{"compound": "GaAl4As5(010) surface", "space_group": "Imm2", "system": "d_slab = 10.1 Å", "method": "HSE06@PBE", "calculated smallest direct gap [eV]": 2.090}
{"compound": "Al2SeS", "space_group": "R3m", "system": "2D form, layer count 2", "method": "PBE0@PBE", "calculated smallest direct gap [eV]": 3.961}
{"compound": "CdGeBr6", "space_group": "R3", "system": "2D form, layer count 3", "method": "PBE+D3(BJ)", "calculated smallest direct gap [eV]": 1.383}
{"compound": "monoclinic ZnWO4(001) surface", "system": "d_slab = 10.0 Å", "method": "HSE06", "calculated smallest direct gap [eV]": 4.918}
{"compound": "Na3AlGeSe(010) surface", "space_group": "Ima2", "system": "d_slab = 6.9 Å", "method": "RPBE+D3", "calculated smallest direct gap [eV]": 0.812}
{"compound": "AgAlSSe(010) surface", "space_group": "Cc", "system": "d_slab = 12.5 Å", "method": "PBE0@PBE", "calculated smallest direct gap [eV]": 3.522}
{"compound": "GaN(10-10) surface", "system": "d_slab = 11.0 Å", "method": "HSE06@PBE", "calculated smallest direct gap [eV]": 2.863, "experimental value": "bulk GaN (wurtzite, P63mc): band gap = 3.4 eV (at Γ)"}
{"compound": "InAl2P3", "space_group": "P3m1", "system": "(11-20) surface, 4.0 Å film", "method": "HSEsol", "calculated smallest direct gap [eV]": 2.963}
{"compound": "HfO2(010) surface", "space_group": "Pca21", "system": "d_slab = 15.0 Å", "method": "HSE06@PBE", "calculated smallest direct gap [eV]": 5.455, "experimental value": "bulk HfO2 (monoclinic, P21/c): smallest direct gap = 5.61 eV (powder, 300 K, diffuse reflectance)"}
{"compound": "SnSi2(010) surface", "space_group": "Imm2", "system": "d_slab = 18.6 Å, hydrogen termination", "method": "HSE06@PBE", "calculated smallest direct gap [eV]": 1.066}
{"compound": "hexagonal La2O3", "space_group": "P-3m1", "system": "(0001) surface, 6.0 Å film", "method": "WC", "calculated smallest direct gap [eV]": 4.189, "experimental value": "La2O3 (C-form, Ia-3): optical gap = 5.6 eV (film, onset of strong absorption, UV absorption edge)"}
{"compound": "GaAl3Sb4(11-20) surface", "space_group": "R3m", "system": "d_slab = 4.4 Å", "method": "PBE", "calculated smallest direct gap [eV]": 1.443}
{"compound": "rock-salt BaO(001) surface", "system": "d_slab = 11.2 Å", "method": "PBEsol", "calculated smallest direct gap [eV]": 2.231, "experimental value": "bulk BaO (NaCl type, Fm-3m): smallest direct gap = 3.98 eV (single crystal, 2 K, direct gap at X point)"}
{"compound": "GaP(110) surface", "system": "d_slab = 11.5 Å", "method": "HSE06@PBE", "calculated smallest direct gap [eV]": 2.474, "experimental value": "bulk GaP (zincblende, F-43m): smallest direct gap = 2.78 eV (300 K, at zone centre)"}
{"compound": "InSbSe3", "space_group": "R3m", "system": "2D form, layer count 2", "method": "r2SCAN+D4", "calculated smallest direct gap [eV]": 0.944, "experimental value": "bulk InSbSe3 (Pnma): band gap = 0.92 eV (optical measurement)"}
{"compound": "InAlO3", "space_group": "R3c", "method": "LDA", "calculated smallest direct gap [eV]": 2.570}